{"compound": "ZrTi3Si2Ge2", "space_group": "Pm", "method": "GGA-PBEsol", "cell parameter a [Å]": 5.129, "length of lattice vector b [Å]": 3.656, "c lattice constant [Å]": 7.203, "volumetric mass density [g/cm³]": 5.731, "mean nearest-neighbor separation [Å]": 2.527, "cell angle beta (conventional cell) [deg]": 110.6}
{"compound": "cadmium oxide", "space_group": "F4̄3m", "method": "GGA-PBE", "Hill-averaged shear modulus GH [GPa]": 18.70, "Hill Young's modulus EH [GPa]": 52.56, "ΔE relative to the B1 phase [meV/atom]": 15.82, "isotropic Poisson ratio (VRH)": 0.405, "longitudinal sound velocity vl (polycrystalline) [km s⁻¹]": 4.340, "isotropic aggregate VS [km s⁻¹]": 1.733}
{"compound": "ordered Ge₀.₅Si₀.₅C", "space_group": "P3m1", "system": "+1% biaxial strain in the (0001) plane", "method": "LDA", "strain energy per atom [meV/atom]": 3.730, "average of the two in-plane principal stresses (tension taken as positive) [GPa]": 5.307}
{"compound": "Sc₂In₂AlN₅", "space_group": "C2/m", "system": "+0.75% uniaxial strain along [010]", "method": "SCAN", "calculated minimum direct energy gap [eV]": 2.023}
{"compound": "15R-silicon carbide", "system": "+1% biaxial strain in the (0001) plane, other dimensions held", "method": "GGA-PBEsol", "lowest zone-center optical phonon frequency (negative if imaginary) [1/cm]": 161.5, "one-third of the trace of the high-frequency dielectric tensor": 7.237, "orientationally averaged refractive index in the long-wavelength limit": 2.690, "optical anisotropy Δn (ne − no)": 0.037, "lab value": "SiC (15-layer polytype, R3m): size of the birefringence 0.0474 (doped, at 584 nm, interference fringes in a prism); unstrained SiC (15R, R3m): electronic permittivity 6.52 (in the basal plane, 300 K), refractive index 2.69 (at 589.5 nm, along c, 300 K)"}
{"compound": "LiAgCl₂", "space_group": "R3̄m", "method": "GGA-PBE", "remark": "doubtful: it includes the strain energy of another functional's geometry", "E_form [eV atom⁻¹]": -1.1}
{"compound": "CdSrHg₂", "space_group": "Fm3̄m", "method": "GGA-PBEsol", "lowest zone-center optical phonon frequency (negative if imaginary) [1/cm]": 60.54}
{"compound": "SrAg2ZrTe4", "space_group": "Cmm2", "method": "GGA-PBE", "cell volume per atom [Å³ per atom]": 33}
{"compound": "Sr₂PdO₃", "space_group": "Immm", "system": "+1.2% biaxial strain in the (001) plane", "method": "PET-OMat-S (machine-learned potential)", "lowest zone-center optical phonon frequency (negative if imaginary) [1/cm]": -101.3}
{"compound": "millerite (nickel(II) sulfide)", "system": "-2% biaxial strain in the (0001) plane", "method": "PET-MAD-S 1.6 (machine-learned potential)", "cell volume per atom [Å³ per atom]": 13, "lab value": "unstrained NiS (R3m): volume 13.96 Å³/atom (diffraction)"}
{"compound": "GeSc2SeTe3", "space_group": "Imm2", "method": "GGA-PBEsol", "cell parameter a [Å]": 5.709, "length of lattice vector b [Å]": 5.732, "c lattice constant [Å]": 11.47, "volumetric mass density [g/cm³]": 5.524, "mean nearest-neighbor separation [Å]": 2.793, "shortest bond length from Sc to its first coordination sphere [Å]": 2.672}
{"compound": "GST124", "system": "2D form, -2% biaxial strain in its plane", "method": "HSE06", "calculated electronic band gap [eV]": 0.7}